Simulation summary

When unstrained HfSiO4 (amorphous) is measured, the band gap is 6.0 eV.
Task: estimate the PW91 result for HfSiO$_4$ (hafnium silicate) (No. 88) (same cell size and shape as HfGeO$_4$).
Answer: calculated band gap 4.44 eV

Task: estimate the DFT-PBE result for BaSnHf$_2$O$_6$ (No. 123).
Answer: energy of formation -2.92 eV per atom

Q: What does DFT-PBE give for VFe$_2$Be (No. 225) (same cell size and shape as VFe$_2$Al)?
A: The density of states within about 0.2 eV of the Fermi level is 0.806 states/eV per atom, the mean Fermi velocity is 2.129 10⁵ m/s, the spin polarisation near the Fermi level is -82.85 % and the largest spin moment on one atom is 0.708 μB.

Q: What does MACE-MPA-0 (machine-learned potential) give for Au$_2$AgInSn (No. 187) (remark: without LO-TO splitting)?
A: The top optical phonon is 135 cm⁻¹.

Q: What does DFT-PBE give for In$_5$GaSbPAs$_4$ (No. 6)?
A: The energy of formation is -0.20 eV per atom.

Task: estimate the hybrid DFT (HSE06) result for a 2D sheet of TiSnSe$_4$ (remark: doubtful: this k-mesh is coarse for a metal).
Answer: work function 5.77 eV

Task: estimate the HSE06@PBE result for SnZnS$_2$ (No. 187) (at a pressure of 0.5 GPa).
Answer: calculated smallest direct gap 1.325 eV

Q: What does DFT-PBEsol give for SiC (I-4m2) (+2% biaxial strain in the (001) plane)?
A: The density of states within about 0.2 eV of the Fermi level is 0.250 states/eV per atom and the mean in-plane stress, positive in tension is 3.517 GPa.

When unstrained InP (zinc blende, F-43m) is measured, the highest zone-centre phonon is 305 cm⁻¹ (single crystal, 300 K, Raman scattering).
Task: estimate the DFT-PBE result for cubic indium phosphide (No. 216) ((001) biaxial strain, ε = -1%) (remark: without LO-TO splitting).
Answer: top optical phonon 288 cm⁻¹

Task: estimate the DFT-PBE result for Ga$_6$SbPSe$_4$ (No. 12).
Answer: density of states within about 0.4 eV of the Fermi level 0.306 states/eV per atom

Task: estimate the HSE06@PBE result for Sr3Hf2SnO9 (P4/mmm).
Answer: calculated smallest direct gap 4.710 eV

In the lab, Cu2PbO2 (C2/c) shows a = 8.223, b = 8.289, c = 6.015 Å (diffraction, on the paper's own axes).
Task: estimate the DFT-PBE result for Cu$_2$PbO$_2$ (No. 15).
Answer: lattice constant a 8.268 Å, lattice constant b 8.460 Å, lattice constant c 6.104 Å, density 7.709 g/cm³, mean distance to the nearest neighbour 1.955 Å and β of the conventional cell 132.3 °

Q: What does DFT-PBEsol give for calcite-type indium borate?
A: The energy of formation is -2.13 eV per atom.

Q: What does DFT-PBE give for Ga$_5$AlN$_6$ (No. 8) (-3.6% axial strain along [010] at fixed cross-section)?
A: The calculated smallest direct gap is 2.094 eV.

Q: What does PBE+D3 give for a 2D sheet of ZnAl$_2$S$_4$ (zinc thioaluminate)?
A: The electron affinity is 3.48 eV.

Q: What does DFT-PBEsol give for SnSi$_2$ (No. 12)?
A: The volume is 23.9 Å³ per atom.

Q: What does DFT (r2SCAN) give for B-tantalum pentoxide ((010) biaxial strain, ε = +2.25%) (remark: doubtful)?
A: The energy relative to the unstrained cell is 10.10 meV/atom.

Q: What does DFT (LDA) give for Mg$_4$CdCuO$_6$ (No. 10) (remark: doubtful: the gap is so narrow that the bands may be crossed or inverted)?
A: The calculated band gap is 0.10 eV.

Measurements on Mo (Im-3m) at ambient pressure find a volume of 15.58 Å³/atom (diffraction).
Q: What does DFT (LDA) give for hcp molybdenum (at a pressure of 6 GPa)?
A: The volume is 15.0 Å³ per atom.

Task: estimate the DFT-PBE result for ZnSiN$_2$ (zinc silicon nitride) (No. 156) (remark: without LO-TO splitting).
Answer: top optical phonon 986 cm⁻¹

Q: What does DFT-PBEsol give for Ti$_2$Au$_3$In$_3$ (No. 38) (at a pressure of 3 GPa)?
A: The volume is 17.9 Å³ per atom.

Q: What does DFT-PBEsol give for Nb$_2$AlC MAX phase?
A: The density of states within about 0.2 eV of the Fermi level is 0.407 states/eV per atom.

Q: What does DFT-PBE give for MgTe$_3$ (No. 113)?
A: The mean electron mass is 0.20 electron masses.

Q: What does DFT-PBEsol give for RhCo (No. 123)?
A: The volume is 12.0 Å³ per atom.

When TiO2 (anatase, I41/amd) is measured, the smallest direct gap is 3.98 eV (experiment quoted from earlier work).
Task: estimate the PW91 result for baddeleyite-type TiO2 (P21/c).
Answer: calculated smallest direct gap 2.295 eV

In the lab, NiMn (Pm-3m) shows a volume of 13.23 Å³/atom (diffraction).
Task: estimate the DFT-PBEsol result for β-NiMn.
Answer: volume 11.8 Å³ per atom

Task: estimate the PBE+D4 result for InGa$_2$AlAs$_4$ (No. 160) (-3% [0001] uniaxial strain).
Answer: energy relative to the unstrained cell 8.133 meV/atom and uniaxial stress, positive in tension -3.561 GPa

Task: estimate the DFT-PBEsol result for Co3Ag (P-6m2) (on the lattice of Co3Pd).
Answer: net moment 1.16 μB per atom

Task: estimate the rev-vdW-DF2 result for ReCl$_6$ (rhenium hexachloride) (No. 148) (-2% [0001] uniaxial strain).
Answer: volume 23.3 Å³ per atom

In experiments on Si0.5Ge0.5 (alloy, amorphous), the optical gap is 1.43 eV (film, hydrogenated a-Si,Ge:H, about 50 at.% Ge, magnetron sputtered, Tauc plot).
Q: What does GFN1-xTB (tight binding) give for zinc-blende SiGe (No. 216)?
A: The calculated band gap is 0.34 eV.

Task: estimate the DFT (r2SCAN) result for Hf$_2$MoN$_3$ (No. 164) (+2.4% biaxial (0001) strain at constant perpendicular cell length) (remark: doubtful).
Answer: energy relative to the unstrained cell 19.65 meV/atom

Task: estimate the DFT (r2SCAN) result for HfTi$_2$TaSi$_8$ (No. 6) (at a pressure of 2 GPa).
Answer: volume 14.7 Å³ per atom